According to GGA-PBE, BeGeBi2 (space group P3m1) has a density of states within about 0.2 eV of the Fermi level of 0.175 states/eV per atom and a mean Fermi velocity of 5.183 10⁵ m/s.

At the WC level, NaKO (space group F-43m, #216) shows a lowest optical phonon at the zone centre (negative if imaginary) of 184.7 cm⁻¹.

According to PET-MAD-S 1.6 (machine-learned potential), rocksalt GaAs (space group Fm-3m, #225) (remark: without LO-TO splitting) has a top optical phonon of 114 cm-1. When GaAs (F-43m) is measured, the highest zone-centre phonon is 269.1 cm⁻¹ (polycrystal, 295 K, micro-Raman).

At the GGA-PBE level, Re3B (space group Cmcm) (+3% uniaxial strain along [010]) shows a volume of 12.7 Å³/atom. When unstrained Re3B (Cmcm) is measured, the volume is 12.21 Å³/atom (diffraction).

At the WC level, cubic BP shows a mean electron mass of 0.31 m_e. Experiment gives it an electron mass of 0.67 m_e (zincblende, 300 K).

According to GGA-PBE, Fe₄Mg₈B (space group Fd-3m, #227) has a volume of 17.3 Å³/atom.

At the GGA-PBEsol level, SrAl2TiO6 (space group R32) shows a hole mass (harmonic mean over directions) of 1.336 m_e.

According to DFT-LDA, AlGaNP (space group P3m1, #156) (remark: without LO-TO splitting) has a top optical phonon of 712 cm-1.

According to PET-OMat-S (machine-learned potential), ordered In₁.₅Al₀.₅SbBi (space group Cm, #8) has a lowest optical phonon at the zone centre (negative if imaginary) of 19.25 cm⁻¹.

According to PET-MAD-S 1.6 (machine-learned potential), CdPbGeSe₄ (space group I-4, #82) (remark: without LO-TO splitting) has a top optical phonon of 278 cm-1.

According to GGA-PBEsol, AlGa₂As₃ (space group P-4m2, #115) (+3% biaxial strain in the (110) plane) has a volume of 23.7 Å³/atom.

At the PBE0@PBE level, GeSi₂N₄ (space group Cc, #9) shows a calculated band gap of 5.69 eV.

According to GGA-PBE, TaPb₂ScO₆ (space group Amm2, #38) (+3% biaxial strain in the (100) plane) (remark: doubtful) has a mean electron mass of 0.47 m_e.

According to GFN1-xTB (tight binding), ordered WS₁.₇₅Se₀.₂₅ (space group Pm, #6) (+1% uniaxial strain along [010]) has a volume of 17.4 Å³/atom.

According to r2SCAN0, SnK₂Te₃ (space group Cmce, #64) has a calculated band gap of 2.46 eV.

According to PBE+D3, GaAl2P3 (space group P3m1) (remark: without LO-TO splitting) has a top optical phonon of 446 cm-1.

At the AM05 level, AuBr (space group I4₁/amd, #141) (at 2 GPa) shows a hole mass (harmonic mean over directions) of 0.326 m_e.

At the GGA-PBE level, ordered Ge₀.₅Si₀.₅O₂ (space group P2₁, #4) (+3% uniaxial strain along [100], other dimensions held) shows an energy relative to the unstrained cell of 1.907 meV/atom and a uniaxial stress, positive in tension of 1.586 GPa.

According to GGA-PBEsol, TiMgO₃ (space group R-3c, #167) has a calculated smallest direct gap of 2.390 eV. Experimentally, TiMgO3 (geikielite, R-3) has a band gap of 3.7 eV.

At the HSE06 hybrid DFT level, cubic CdSe (space group F-43m, #216) (on the lattice of HgSe) shows a calculated band gap of 1.11 eV. In experiments on unstrained CdSe (sphalerite, F-43m), the band gap is 1.7 eV (300 K, direct).

According to PET-OMat-S (machine-learned potential), SnNiCuAu (space group Pmn2₁, #31) has a volume of 15.4 Å³/atom.

At the GGA-PBEsol level, WHfO₅ (space group Pm, #6) shows a density of 7.711 g/cm³, a mean distance to the nearest neighbour of 1.895 Å, a lattice constant a of 3.875 Å, a lattice constant b of 3.795 Å, a lattice constant c of 6.558 Å and a β of the conventional cell of 98.98 °.

According to r2SCAN meta-GGA, ordered Si₀.₅Ge₀.₅ (space group Pmma, #51) has a lowest optical phonon at the zone centre (negative if imaginary) of 108.2 cm⁻¹.

According to MACE-MPA-0 (machine-learned potential), NbScCa₂O₆ (space group P4/mmm, #123) has a volume of 13.3 Å³/atom.

According to PBE+D3(BJ), AlBNSb (space group P-6m2, #187) has a volume of 19.1 Å³/atom.

According to DFT-LDA, AlNb₄C₃ MAX phase (at 8 GPa) has a density of states within about 0.4 eV of the Fermi level of 0.284 states/eV per atom.

At the HSE06@PBE level, TlPt₂S₃ (space group P-3m1, #164) shows a calculated band gap of 1.70 eV.

At the GLLB-SC level, a two-dimensional (2D) nanosheet of ordered Sn₀.₃₇₅Ge₀.₆₂₅S₀.₅Se₀.₅ (+1% biaxial strain in its plane) shows a hole mass (harmonic mean over directions) of 0.242 m_e.

At the GGA-PBE level, ordered Hf₀.₂₅Zr₀.₅Ti₀.₂₅Si (space group Pm, #6) (-3% biaxial strain in the (001) plane) (remark: doubtful: the average over energy may be far from the value at the Fermi level itself, and can even change the other way) shows a density of states within about 0.4 eV of the Fermi level of 0.332 states/eV per atom.

At the DFT-LDA level, AgNi (space group P-6m2, #187) shows an energy of formation of 0.30 eV/atom.

According to PBE0@PBE, Mg6WTeO12 (space group R-3) (on the lattice of Mg6TeSeO12) has a calculated band gap of 6.16 eV.

At the r2SCAN+rVV10 level, CuAl (space group P4/mmm, #123) shows a volume of 12.9 Å³/atom. Experiment gives CuAl (C2/m) a volume of 14.03 Å³/atom (diffraction).